Al4N3P (Pm, No. 6) by r2SCAN0 → calculated energy gap 2.46 eV
MgGeN2 (R3m), +3% biaxial strain in the (10-10) plane, other dimensions held by r2SCAN → calculated energy gap 0.29 eV; vs experimental value: MgGeN2 (Pna21): band gap = 4.28 eV (film, optical transmittance)
Sr2SeTe (P4/nmm) by HSEsol → calculated energy gap 2.42 eV
CaMgSe2 (P4/mmm), -0.5% biaxial strain in the (100) plane by MN15-L → calculated energy gap 2.37 eV
ZnTlAlS3Te (P1, No. 1) by HSE06 → calculated energy gap 1.77 eV
ordered SrAuGe0.5Si0.5 (P4mm, No. 99), at the lattice parameters of Sr2Rh2GeSi by HISS → calculated energy gap 0.00 eV
Y2NiAg (Amm2, No. 38), [001]–[100] shear strain: +4.5% by HSE06 → calculated energy gap 0.00 eV
ordered CdS0.75Se0.25 (Cm, No. 8) by HISS → calculated energy gap 2.30 eV
Mg2CdO3 (P-3m1, No. 164), (10-10) in-plane biaxial strain of -1.6% by GLLB-SC → calculated energy gap 4.20 eV
AlLaRu2Ge2 (P4mm, No. 99) by HSE06 → calculated energy gap 0.00 eV
Sr2PbO4 (strontium orthoplumbate) (P21/m, No. 11), at 4 gigapascals by HSE06 → calculated energy gap 3.14 eV; vs experimental value: Sr2PbO4 (Pbam): optical gap = 1.75 eV (roughly, at room temperature, by diffuse reflectance, on a powder)
BaTiS3 (barium titanium trisulfide) (Cmmm, No. 65) by TASK → calculated energy gap 0.31 eV; vs experimental value: BaTiS3 (quasi-1D hexagonal, P63cm): band gap = 0.35 eV (polarised infrared transmission)
ordered Sn0.125Ge0.125Si0.75 (Pmm2, No. 25) by GFN1-xTB (tight binding) → calculated energy gap 0.15 eV
Lu2RuNi3 (R-3m) by HSE06 → calculated energy gap 0.00 eV
GaAl5PAs5 (P3m1, No. 156), (0001) plane strained biaxially by +2.4%, remaining dimensions unchanged by vdW-DF2 → calculated energy gap 1.04 eV
ordered Al0.25Ga0.75P0.5Sb0.5 (C2, No. 5), (100) in-plane biaxial strain of -2% by SCAN+rVV10 → calculated energy gap 1.15 eV
TiHfS3Se (P3m1) by vdW-DF-cx → calculated energy gap 0.00 eV
Y3NiIn2Al3 (P-62m, No. 189) by HSEsol → calculated energy gap 0.00 eV
Cu2CdSnSeTe3 (Cm, No. 8), +3% uniaxial deformation along [010] by r2SCAN+SOC → calculated energy gap 0.00 eV
PoGa2Se4 (I4/m) by DD-RSH-CAM → calculated energy gap 2.24 eV
Zr2Si2TeSe (P4mm) by r2SCAN → calculated energy gap 0.00 eV
ordered Sr0.5Ca0.5PdSi (P4mm, No. 99) by HSE06 → calculated energy gap 0.00 eV
TaRuAs (F-43m, No. 216), (111) in-plane biaxial strain of +3% by B3PW91 → calculated energy gap 1.47 eV
MgHgZnSe3 (P3m1, No. 156), (11-20) in-plane biaxial strain of -2% by HSE06 → calculated energy gap 1.18 eV
ZrPtSSe3 (P3m1, No. 156) by HSE06+D3(BJ) → calculated energy gap 0.62 eV
Rh2Cu3 (R-3m, No. 166), (0001) in-plane biaxial strain of +1.5% by HSE03 → calculated energy gap 0.00 eV
Ir2Au (I4/mmm, No. 139) by r2SCAN+SOC → calculated energy gap 0.00 eV
HgCd3STe3 (P3m1) by HSE12 → calculated energy gap 0.92 eV
Cu2SnTe3 (Imm2, No. 44), (001) in-plane biaxial strain of +1.6% by HSE06 (remark: doubtful) → calculated energy gap 0.23 eV
Au2In2BiSb (P-4m2), +2% biaxial strain in the (001) plane by r2SCAN+SOC → calculated energy gap 0.00 eV
Ba2Sr2AsSbBr2 (P2/m, No. 10) by vdW-DF3-opt1 → calculated energy gap 0.79 eV
Al2SiS (I-42d, No. 122) by r2SCAN → calculated energy gap 1.42 eV